Calculated properties

AsTe2 (space group P2_1/c, No. 14)
functional: r2SCAN+rVV10
volume: 31.2 Å^3/atom

Nd3O4F (space group R-3m, No. 166)
functional: DFT-r2SCAN
volume: 15.2 Å^3/atom

AlCuSi2As4 (space group I-4, No. 82)
functional: DFT-r2SCAN
volume: 21.0 Å^3/atom

W2Er2Cs2SiO12 (space group P2_12_12_1, No. 19)
functional: PBE0
volume: 18.6 Å^3/atom

SiP (space group P6_3/mmc, No. 194)
functional: r2SCAN+rVV10
volume: 20.5 Å^3/atom
experiment: SiP (Cmc21): volume = 20.64 Å³/atom (293 K, diffraction)

Ag2IBr (space group I-42d, No. 122)
functional: r2SCAN+rVV10
volume: 32.0 Å^3/atom

Be4TeSe3 (space group I-42m, No. 121)
functional: r2SCAN+rVV10
volume: 18.3 Å^3/atom

wurtsalt ZrZnN2
functional: DFT-r2SCAN
volume: 12.3 Å^3/atom

Zn4Si8O23B2 (space group P1, No. 1)
functional: DFT-r2SCAN
volume: 13.6 Å^3/atom

TlZr2C (space group R-3m, No. 166)
functional: DFT-r2SCAN
volume: 18.5 Å^3/atom

Zn8MgCa5O2N8 (space group R-3m, No. 166)
functional: DFT-r2SCAN
volume: 12.2 Å^3/atom

VBi2Te4 (space group R-3m, No. 166)
functional: r2SCAN+rVV10
volume: 31.6 Å^3/atom

HoLiS2 (space group R-3m, No. 166)
functional: r2SCAN+rVV10
volume: 19.8 Å^3/atom

SnHgCu2Se2S2 (space group C2, No. 5)
functional: DFT-r2SCAN
volume: 22.9 Å^3/atom

MgAgF5 (space group C2/c, No. 15)
functional: r2SCANh
volume: 13.3 Å^3/atom

BeLuAsTe (space group P3m1, No. 156)
functional: DFT-r2SCAN
volume: 22.6 Å^3/atom

Ga2MgSiN4 (space group Pmn2_1, No. 31)
functional: DFT-r2SCAN
volume: 11.0 Å^3/atom

TlGaO3 (space group P63/mmc)
functional: DFT-r2SCAN
volume: 12.3 Å^3/atom

half-Heusler SnCoTa
functional: DFT-r2SCAN
volume: 17.3 Å^3/atom

BaSeF (space group C2/m)
functional: DFT-r2SCAN
volume: 25.4 Å^3/atom

Sn19Cu7Ba4 (space group I-43m, No. 217)
functional: r2SCAN+rVV10
volume: 27.9 Å^3/atom

BiAsO3 (space group Cc, No. 9)
functional: r2SCAN+D4
volume: 15.6 Å^3/atom

W8Cr3Fe3N16 (space group P-3m1, No. 164)
functional: DFT-r2SCAN
volume: 10.0 Å^3/atom

Bi2Ba2CsO7 (space group I4/mmm, No. 139)
functional: DFT-PBEsol
volume: 17.2 Å^3/atom

Sc5Y10TlK14S30 (space group C2/m, No. 12)
functional: DFT-r2SCAN
volume: 25.0 Å^3/atom

Mo2LiNaO4 (space group C2/m, No. 12)
functional: r2SCAN+U
volume: 11.0 Å^3/atom

BeZnS2 (space group P-4m2, No. 115)
functional: r2SCAN+rVV10
volume: 16.7 Å^3/atom

Zr2CCl2 (space group P-3m1, No. 164)
functional: DFT-r2SCAN
volume: 19.0 Å^3/atom

Pt3NiSi4 (space group P2_1/m, No. 11)
functional: DFT-r2SCAN
volume: 14.3 Å^3/atom

Pb3Y (space group Pm-3m, No. 221)
functional: DFT-r2SCAN
volume: 28.7 Å^3/atom
experiment: volume = 28.05 Å³/atom (diffraction)

HfZr2Ta2O11 (space group Pnna)
functional: DFT-r2SCAN
volume: 12.3 Å^3/atom

RbCrN2 (space group Fd-3m)
functional: DFT-r2SCAN
volume: 16.6 Å^3/atom